Computed values

Crystal & Space group & System & Method & Remark & Result & observed \\
\hline
Mn$_{6}$Zn$_{2}$CN & P4/mmm & - & r2SCAN meta-GGA & the magnetic order is undecided & net spin moment 0.58 μB/atom & - \\
LiSbS2 & C2/m & - & r2SCAN meta-GGA & - & net spin moment 0.00 μB/atom & - \\
MoO(OH)$_{2}$ & Cc & - & r²SCAN+D4 & - & maximum local magnetic moment 0.87 μ_B; net magnetization 0.00 T; energetic preference for ferromagnetism over the lowest-lying alternative ordering -169 meV per magnetic atom & - \\
potassium indium bromide KInBr$_{2}$ & Pnma & - & DD-RSH-CAM with spin-orbit coupling & - & calculated E$_{gap}$ 3.83 eV & - \\
ScBeCH & R$\bar{3}$m & - & DFT (PBEsol) & - & net spin moment 0.00 μB/atom & - \\
iron vanadium oxide FeVO$_{3}$ & Cmcm & - & r²SCAN+U & - & crystallographic density D$_{x}$ 3.58 g/cm^3; formation energy with respect to competing phases 33 meV atom⁻¹ & - \\
NOBr & Cm & - & HSE06+D3 & - & calculated E$_{gap}$ 2.52 eV & - \\
CoSeCl & C2/m & - & r²SCAN+rVV10 & - & net spin moment 0.00 μB/atom & - \\
CdB$_{2}$O$_{4}$ (cadmium metaborate) & Ama2 & start: r²SCAN & GW (G0W0@r²SCAN) & - & calculated E$_{gap}$ 6.19 eV & - \\
Li$_{2}$ZnSiSe$_{4}$ & Pna2$_{1}$ & - & HSEsol & - & net spin moment 0.00 μB/atom & - \\
ThNF (thorium nitride fluoride) & P4/nmm & - & HSE06 hybrid DFT & - & calculated E$_{gap}$ 4.04 eV & ThNF (R-3m): band gap 3.0 eV (approximate experimental value) \\
chromium iridium oxide Cr$_{3}$Ir$_{4}$O$_{14}$ & Pnnm & - & r²SCAN+U & - & elastic shear modulus 112 GPa; modulus of elasticity 294 GPa & - \\
vanadium beryllium carbide VBeC & P4/nmm & - & DFT (PBE) & - & cell volume per atom 8.0 A^3/atom & - \\
strontium praseodymium chromium oxide SrPrCrO$_{4}$ & I4mm & - & r²SCAN+U & 4f moments left out & net spin moment 0.00 μB/atom & - \\
yttrium rhodium silicide Y$_{4}$Rh$_{4}$Si$_{7}$ & Cmcm & - & r2SCAN meta-GGA & - & crystallographic density D$_{x}$ 6.04 g/cm^3; formation energy with respect to competing phases 54 meV atom⁻¹; crystal binding energy relative to isolated atoms 5.74 eV per atom; density of states at the Fermi energy 0.36 per eV per atom & - \\
zirconium chromium boride ZrCrB$_{4}$ & P6/mmm & double counting: fixed, kelvin: 600 & PBEsol+DMFT at 600 K with a fixed double counting, paramagnetic & - & band gap of the paramagnetic state from DMFT 0.0 eV; DMFT mass enhancement 2.5; linear specific-heat coefficient γ (DMFT, per f.u.) 23.2 mJ/(mol K²); long-lived local magnetic moment (DMFT) 1.4 μ_B; DMFT local moment μ$_{loc}$ (instantaneous) 2.31 μ_B & - \\
ordered Zr$_{2.5}$Ti$_{0.5}$Al & I4/mmm & - & r2SCAN meta-GGA & - & crystallographic density D$_{x}$ 5.72 g/cm^3; formation energy with respect to competing phases 25 meV atom⁻¹; crystal binding energy relative to isolated atoms 5.32 eV per atom; density of states at the Fermi energy 0.70 per eV per atom & - \\
ZnCrO$_{4}$ (zinc chromate) & Cmcm & - & r2SCAN meta-GGA & - & crystallographic density D$_{x}$ 4.21 g/cm^3; formation energy with respect to competing phases -51 meV atom⁻¹; crystal binding energy relative to isolated atoms 4.49 eV per atom & - \\
PdGeS & Pca2$_{1}$ & - & r²SCAN+rVV10 & - & elastic shear modulus 65 GPa; modulus of elasticity 167 GPa & - \\
CaFeO3 & Pnma & - & r2SCAN meta-GGA & - & crystallographic density D$_{x}$ 4.54 g/cm^3; formation energy with respect to competing phases -30 meV atom⁻¹; crystal binding energy relative to isolated atoms 5.33 eV per atom; density of states at the Fermi energy 0.18 per eV per atom & - \\
CrMnB8 & P21212 & - & DFT (PBE) & - & net spin moment 0.00 μB/atom & - \\
barium lead vanadium oxide BaPbV$_{2}$O$_{6}$ & Fm$\bar{3}$m & - & DFT (PBE) & - & bulk modulus B 172 GPa & - \\
Y-Fe-Al compound Y$_{3}$Fe$_{8}$Al & R3m & - & r2SCAN meta-GGA & - & crystallographic density D$_{x}$ 6.40 g/cm^3; formation energy with respect to competing phases 47 meV atom⁻¹; crystal binding energy relative to isolated atoms 4.49 eV per atom; density of states at the Fermi energy 0.41 per eV per atom & - \\
thallium mercury oxide Tl$_{2}$HgO$_{2}$ & R$\bar{3}$m & - & HSE06 hybrid DFT & - & calculated E$_{gap}$ 1.78 eV & - \\
HgSiS$_{3}$ & F222 & - & DFT (PBE) & - & crystallographic density D$_{x}$ 2.73 g/cm^3; formation energy with respect to competing phases 45 meV atom⁻¹; crystal binding energy relative to isolated atoms 3.21 eV per atom & - \\
cerium manganese oxide CeMnO$_{3}$ & Pnma & - & a learned potential, which relaxed it where DFT didn't & - & MLFF-relaxed volume 11.82 A^3/atom; formation energy after relaxation with a machine-learned potential only -3.010 eV per atom & - \\
barium cadmium phosphide BaCd$_{2}$P$_{2}$ & Pnma & - & r2SCAN meta-GGA & - & net spin moment 0.00 μB/atom & - \\
sodium nickel phosphide NaNi$_{2}$P$_{2}$ & I4/mmm & - & DFT (PBE) & - & heat of formation -0.53 eV per atom & - \\
antiperovskite Ca$_{3}$GeN & - & - & DFT (PBE) & - & crystallographic density D$_{x}$ 3.07 g/cm^3; formation energy with respect to competing phases -17 meV atom⁻¹; crystal binding energy relative to isolated atoms 3.68 eV per atom & - \\
Sm-Bi compound Sm$_{3}$Bi & Pm$\bar{3}$m & - & the free ion's multiplets & - & theoretical free-ion effective moment per f ion at 300 K 1.6 μ_B & - \\
K$_{2}$MoO$_{4}$ (dipotassium molybdate) & Fd$\bar{3}$m & - & an optimally tuned hybrid (PBE-based) & - & tuned amount of Fock exchange in the short range 27.9 %; Wannier function spread (tuning orbital) 3.13 Å² & - \\
lanthanum aluminum iodide La$_{2}$Al$_{2}$I & P6$_{3}$/mmc & - & r2SCAN meta-GGA & - & crystallographic density D$_{x}$ 5.11 g/cm^3; formation energy with respect to competing phases -45 meV atom⁻¹; crystal binding energy relative to isolated atoms 4.20 eV per atom; density of states at the Fermi energy 0.37 per eV per atom & - \\